With HISS, we obtain for Al₄Rh₂Ru in R3m a calculated band gap of 0.0 eV.

With TASK, we obtain for GeMo₃ in P6₃/mmc a calculated band gap of 0.0 eV. Measurements on GeMo3 (A15, Pm-3n) find a band gap of 0 eV (a metal, no gap).

With HSE06+D3(BJ), we obtain for GaIn₃Se₃Te in Pm (Pm site ordering, fraction of unlike pairs = 28%) a calculated band gap of 0.7 eV.

With hybrid DFT (HSE06), we obtain for SSe₂TeTiW in P3m1 a calculated band gap of 0.0 eV.

Calculations on C13H16Ru in P212121 (at 8 GPa) with HISS yield a calculated band gap of 4.5 eV.

Calculations on CaSe₃Sn₂ in Immm with SCAN yield a calculated band gap of 0.6 eV.

Calculations on BaN₂Si in I4̄2d with hybrid DFT (HSE06) yield a calculated band gap of 3.3 eV. In the lab, BaN2Si (Cmce) shows an optical gap of 4.1 eV (roughly, at an unstated temperature).

Calculations on Ge3S2Te4 in P3m1 with DFT (PBEsol) yield a calculated band gap of 0.0 eV.